Calculated properties

Q: What does LDA give for a GaMnSn(100) slab [P4/nmm, #129] (4.0 Å film)?
A: The net magnetization is 0.94 Bohr magnetons per atom.

Task: estimate the PBEsol result for a sheet of GeCrTe3 [R-3] (1 layer).
Answer: net magnetization 0.60 Bohr magnetons per atom

Task: estimate the PBE result for a MnSe(001) slab [Fm-3m, #225] (12.8 Å film).
Answer: net magnetization 2.07 Bohr magnetons per atom

Task: estimate the PBE result for Ni12PdPt2 [C2/m, #12].
Answer: net magnetization 0.59 Bohr magnetons per atom

Q: What does PBE give for a CoNiRu(11-20) slab [P3m1, #156] (5.2 Å film)?
A: The net magnetization is 0.84 Bohr magnetons per atom.

Q: What does PBE+D3(BJ) give for NiPS2Se [C2, #5]?
A: The net magnetization is 0.35 Bohr magnetons per atom.

Task: estimate the PBEsol result for a CoNiPd2(110) slab [Pmm2, #25] (8.5 Å film).
Answer: net magnetization 0.83 Bohr magnetons per atom

Q: What does PBE give for a CoIr2(100) slab [Immm, #71] (4.0 Å film) (remark: doubtful)?
A: The net magnetization is 0.67 Bohr magnetons per atom.

Q: What does PW91 give for a B27 BFe(001) slab (9.9 Å film)?
A: The net magnetization is 0.83 Bohr magnetons per atom.

Task: estimate the HSEsol result for a MnO4V(100) slab [Cmmm, #65] (12.6 Å film).
Answer: net magnetization 0.67 Bohr magnetons per atom

Task: estimate the PBEsol result for the (001) surface of CrB [Cmcm] (5.8 Å film).
Answer: net magnetization 0.27 Bohr magnetons per atom

Task: estimate the LDA result for NbO8TaTi2 [C2/m, #12].
Answer: net magnetization 0.00 Bohr magnetons per atom

Q: What does PBE give for a FeSb(10-10) slab [P63/mmc, #194] (13.7 Å film)?
A: The net magnetization is 0.77 Bohr magnetons per atom.

Task: estimate the revPBE result for CoCu3 [Pm-3m, #221].
Answer: net magnetization 0.30 Bohr magnetons per atom

Task: estimate the LDA result for a Co5Ni(001) slab [P2/m, #10] (18.0 Å film).
Answer: net magnetization 1.43 Bohr magnetons per atom

Q: What does PBEsol give for the (100) surface of CrNi3 [I4/mmm] (3.5 Å film) (remark: not the ground state)?
A: The net magnetization is 0.62 Bohr magnetons per atom.

Task: estimate the PBEsol result for a CoMnNi2(110) slab [Pmmm, #47] (4.1 Å film) (remark: not the ground state; doubtful).
Answer: net magnetization 1.68 Bohr magnetons per atom

Q: What does LDA give for a hcp Ni(0001) slab [P63/mmc, #194] (8.0 Å film)?
A: The net magnetization is 0.62 Bohr magnetons per atom.

Task: estimate the PBEsol result for an Ag2CoCu(010) slab [C2/m, #12] (5.4 Å film).
Answer: net magnetization 0.44 Bohr magnetons per atom

Task: estimate the WC result for a two-dimensional (2D) nanosheet of SbSe2Te2V.
Answer: net magnetization 0.17 Bohr magnetons per atom

Task: estimate the LDA result for a rock-salt MnO(110) slab [Fm-3m, #225] (9.4 Å film) (remark: not the ground state).
Answer: net magnetization 2.21 Bohr magnetons per atom

Q: What does PBE give for CoCu [R-3m, #166]?
A: The net magnetization is 0.80 Bohr magnetons per atom.

Q: What does PBEsol give for a CrNiTe2(010) slab [Imm2, #44] (17.1 Å film)?
A: The net magnetization is 0.83 Bohr magnetons per atom.

Q: What does PBE give for a CoRh(11-20) slab [R-3m, #166] (6.6 Å film)?
A: The net magnetization is 1.36 Bohr magnetons per atom.

Q: What does PBEsol give for Mn5Pt3Ni4 [Pm] (remark: not the ground state)?
A: The net magnetization is 1.54 Bohr magnetons per atom.

Q: What does r2SCAN give for rutile-type CrO2?
A: The net magnetization is 0.67 Bohr magnetons per atom.
Experimentally, it has a saturation moment per atom of 0.6667 μB (rutile, powder, 10 K, magnetometry).

Task: estimate the PBE result for CoFe2Ni [P4/mmm, #123].
Answer: net magnetization 2.05 Bohr magnetons per atom

Task: estimate the PBE result for a Fe2Mn(0001) slab [P-3m1, #164] (7.1 Å film) (remark: doubtful).
Answer: net magnetization 1.19 Bohr magnetons per atom

Q: What does r2SCAN give for Co3Fe [Pm-3m, #221]?
A: The net magnetization is 2.04 Bohr magnetons per atom.

Task: estimate the PBE result for HfMnNb2P2 [Pmn21, #31].
Answer: net magnetization 0.35 Bohr magnetons per atom

Task: estimate the PBEsol result for a CdMnSSe(11-20) slab [R3m, #160] (3.8 Å film) (remark: not the ground state).
Answer: net magnetization 1.25 Bohr magnetons per atom

Task: estimate the r2SCAN result for MnSeO3 [Pnma] (remark: not the ground state).
Answer: net magnetization 1.00 Bohr magnetons per atom